DFT results

When stibnite (antimony(III) sulfide) is calculated with PET-OMAD-S+D3(BJ) (machine-learned potential), the atomic volume is 22 Å3/atom. Experimentally, it has a volume of 24.22 Å³/atom (128 K, diffraction). We ran HSE06 hybrid DFT on a neutral silver vacancy (site 3 of 5) in monoclinic Al4CuAg5 (Pm) (40-atom supercell, elemental reference states) (remark: doubtful: it includes the strain energy of another functional's geometry) and found that its ΔE_f is 0.4 eV.